[DFT-PBEsol] Ta₂W₂CN₃ (Pmm2, orthorhombic): bulk resistivity at room temperature = 15 μΩ cm
[DFT-PBEsol] HfAg₂In (F4̄3m, cubic): bulk resistivity at room temperature = 34 μΩ cm
[DFT-r2SCAN] Hf4GeC2S (P-6m2): bulk resistivity at room temperature = 42 μΩ cm
[DFT-PBEsol] rock-salt zirconium nitride: bulk resistivity at room temperature = 11 μΩ cm [experimental value: resistivity = 21 μΩ cm (fcc)]
[DFT-r2SCAN] Rh₂IrAl₃ (P4/mmm, tetragonal): bulk resistivity at room temperature = 5 μΩ cm
[DFT-PBEsol] Ni3Sn-type Ti₃In: bulk resistivity at room temperature = 69 μΩ cm
[DFT-r2SCAN] SrAgPd₂Ga (I4̄m2, tetragonal): bulk resistivity at room temperature = 29 μΩ cm
[DFT-PBEsol] Heusler LuPd₂Sn: bulk resistivity at room temperature = 44 μΩ cm [experimental value: resistivity = 64.4 μΩ cm (polycrystal, 300 K, ac van der Pauw four-probe)]
[DFT-r2SCAN] Mg₂Zr₂Au₂AgZn (P4̄m2, tetragonal): bulk resistivity at room temperature = 22 μΩ cm
[DFT-PBEsol] InSc (P4/mmm, tetragonal): bulk resistivity at room temperature = 21 μΩ cm
[DFT-PBEsol] Pt₅Al (P4/mmm, tetragonal): bulk resistivity at room temperature = 15 μΩ cm
[DFT-PBEsol] Mo₂Si (P6̄2m, hexagonal): bulk resistivity at room temperature = 79 μΩ cm
[DFT-PBEsol] Hf₄PtRh (P4/mmm, tetragonal): bulk resistivity at room temperature = 25 μΩ cm
[DFT-PBEsol] Cu₂Au (Immm, orthorhombic), constrained to the Pd₂Au lattice: bulk resistivity at room temperature = 5 μΩ cm
[DFT-r2SCAN] NaTl-type lithium aluminide, (110) biaxial strain, ε = +2.25% (remark: doubtful: two programs disagree under PBEsol): bulk resistivity at room temperature = 38 μΩ cm [experimental value: unstrained LiAl (NaTl type, Fd-3m): resistivity = 10 μΩ cm (approximate value)]
[DFT-r2SCAN] Ni3In (I4/mmm): bulk resistivity at room temperature = 10 μΩ cm [experimental value: Ni3In (P63/mmc): resistivity = 142 μΩ cm (film, 20 nm, in the basal plane, 300 K)]
[DFT-r2SCAN] W₂GeSi₃ (P4mm, tetragonal): bulk resistivity at room temperature = 13 μΩ cm
[DFT-PBEsol] Cu₃Al₅ (Amm2, orthorhombic): bulk resistivity at room temperature = 8 μΩ cm
[DFT-PBEsol] CaPtAl₂ (R3m, rhombohedral): bulk resistivity at room temperature = 15 μΩ cm
[DFT-PBEsol] ZnRuAs (P4/nmm): bulk resistivity at room temperature = 34 μΩ cm
[DFT-PBEsol] La₄GeP (P4/mmm, tetragonal): bulk resistivity at room temperature = 39 μΩ cm
[DFT-r2SCAN] CaF2-type nickel disilicide: bulk resistivity at room temperature = 12 μΩ cm [experimental value: resistivity = 50 μΩ cm]
[DFT-PBEsol] AuCuSi (F4̄3m, cubic): bulk resistivity at room temperature = 8 μΩ cm
[DFT-r2SCAN] Hf₄NiGe (I422, tetragonal) (remark: doubtful): bulk resistivity at room temperature = 126 μΩ cm
[DFT-PBEsol] Mg₃Pd₄Zn₂ (P3̄m1, trigonal): bulk resistivity at room temperature = 9 μΩ cm
[DFT-r2SCAN] Ca₂GeAl (Cmcm, orthorhombic): bulk resistivity at room temperature = 38 μΩ cm
[DFT-r2SCAN] TiNbSiC (P6̄m2, hexagonal): bulk resistivity at room temperature = 35 μΩ cm
[DFT-PBEsol] NbMo₇ (Im3̄m, cubic): bulk resistivity at room temperature = 5 μΩ cm
[DFT-PBEsol] Hf2TaNbC4 (P2/m), on the lattice of Ti2TaNbC4: bulk resistivity at room temperature = 11 μΩ cm
[DFT-r2SCAN] CuS₂ (copper disulfide) (Pnnm, orthorhombic): bulk resistivity at room temperature = 21 μΩ cm
[DFT-PBEsol] beta-tin, under uniaxial strain of -2.4% in the [100] direction: bulk resistivity at room temperature = 10 μΩ cm [experimental value: unstrained Sn (I41/amd): resistivity = 11.4 μΩ cm (average value)]
[DFT-r2SCAN] WTaPd₄ (P4/mmm, tetragonal): bulk resistivity at room temperature = 15 μΩ cm